Simulation summary

formula & symmetry & system & experimental value & method & remark & result \\
\hline
CaGeO3 perovskite & Pnma & - & density = 5.17 g/cm³ (perovskite) & HSE & - & theoretical Eg^dir 3.99 eV; crystallographic density Dx 5.17 g cm⁻³; energy relative to competing phases 95 meV per atom \\
NaOsO3 & P21/m & - & NaOsO3 (perovskite, Pnma): ordered moment = 1 μB (for Os) & r²SCAN & - & maximum atomic magnetic moment μ_max 0.75 μB; net magnetization 0.00 T; energy gain of the FM state over the most stable alternative spin configuration -130 meV per magnetic atom \\
SrMn2O4 & Cmmm & - & - & r²SCAN & - & theoretical electronic band gap 0.4 eV \\
Sc4FeOsTl2 & P4/mmm & no spin & - & r²SCAN & - & formation enthalpy -0.3 eV/atom \\
RbMnTaS4 & Ama2 & - & - & r2SCAN+rVV10 & - & average volume per atom 28 Å³/atom \\
ZrTe & P6_3/mmc & - & - & r²SCAN & - & G-modulus 53 GPa; modulus of elasticity 135 GPa \\
Cu2B3PS4 & I-4m2 & - & - & GGA-PBE & - & magnetic moment per atom 0.0 μB/atom \\
Cr2TiO6 & Fddd & - & - & GGA-PBE & - & average volume per atom 11 Å³/atom \\
LiReO2F4 & P-42_1m & - & - & HSE & - & theoretical Eg^dir 5.01 eV \\
Cs2NaIrF6 & Fm-3m & - & - & PBEsol, Reuss's bound at 300 K & - & Reuss lower bound on the bulk modulus at T = 300 K from GGA-PBEsol 34.8 GPa \\
Na2MnTeO6 & P-31c & - & - & r2SCAN+rVV10 & - & magnetic moment per atom 0.0 μB/atom \\
MnZr2Cl6 & P3m1 & - & - & r2SCAN+U & - & maximum atomic magnetic moment μ_max 4.45 μB; net magnetization 0.00 T; energy gain of the FM state over the most stable alternative spin configuration -9 meV per magnetic atom \\
NaSr5Sn2Bi & Imm2 & - & - & GGA-PBE & - & average volume per atom 42 Å³/atom \\
Cs3LaF6 & P-31c & - & - & HSE & - & theoretical electronic band gap 7.7 eV \\
RaBa2Lu2UO9 & P-3m1 & - & - & r²SCAN & - & formation enthalpy -3.5 eV/atom \\
PdF4 & I4_1/a & - & - & r²SCAN & - & magnetic moment per atom 0.0 μB/atom \\
LiMn2Se2S & Cmc2_1 & - & - & r²SCAN & - & energy gain of the FM state over the most stable alternative spin configuration 9 meV per magnetic atom \\
LiOH·3H2O & P6_3 & - & - & r2SCAN+D4 & - & average volume per atom 7 Å³/atom \\
EuCd2 & Imma & - & - & r²SCAN & - & magnetic moment per atom 0.0 μB/atom \\
PrBeB & P6_3/mmc & - & - & GGA-PBE & - & formation enthalpy 0.0 eV/atom \\
LaPtSb & P6_3mc & - & - & GGA-PBE & - & formation enthalpy -1.2 eV/atom \\
NaCl3 & P2_12_12_1 & - & - & r²SCAN & - & theoretical electronic band gap 3.1 eV \\
Pb2FeNbO6 & Amm2 & - & PbFe0.5Nb0.5O3 (perovskite, Cm): band gap = 2.55 eV (powder, UV-Vis spectroscopy) & r2SCAN+U & - & theoretical electronic band gap 2.5 eV \\
Li3LaCrN3 & P-31m & - & - & r²SCAN & - & magnetic moment per atom 0.0 μB/atom \\
WCr2MnB4 & Imm2 & - & - & GGA-PBE & - & maximum atomic magnetic moment μ_max 1.69 μB; net magnetization 0.00 T; magnitude of the spin polarization at the Fermi level 0.0 %; energy gain of the FM state over the most stable alternative spin configuration -13 meV per magnetic atom \\
MnBe3 & P4/mmm & - & - & PBEsol+DMFT at 600 K with a fixed double counting & - & proportion of states on the magnetic ions at the poorer edge of the DMFT band gap, defined as 0 if the gap is absent or set by a broad band 0.0 % \\
NbMnP & Pnma & - & ordered moment = 1.2 μB (for Mn) & GGA-PBE & - & maximum atomic magnetic moment μ_max 1.50 μB; net magnetization 0.00 T; magnitude of the spin polarization at the Fermi level 0.0 %; energy gain of the FM state over the most stable alternative spin configuration -19 meV per magnetic atom \\
Ti2AlB6 & P6/mmm & - & - & r²SCAN & - & magnetic moment per atom 0.0 μB/atom \\
Mg2TiO3(TeO3) & P-3 & - & - & r2SCAN+rVV10 & - & crystallographic density Dx 4.28 g cm⁻³; energy relative to competing phases 29 meV per atom; atomisation energy per atom 5.41 eV/atom \\
SmPd2Al3 & P6/mmm & - & saturation moment per atom = 0.02667 μB (single crystal, 1.9 K, SQUID magnetometry) & GGA-PBE & 4f moments left out & magnetic moment per atom 0.0 μB/atom \\
Rb2P3 & Fmmm & - & - & HSE & - & theoretical Eg^dir 1.37 eV \\
Ra2ScNbO6 & P4mm & - & - & r²SCAN & - & theoretical electronic band gap 3.0 eV \\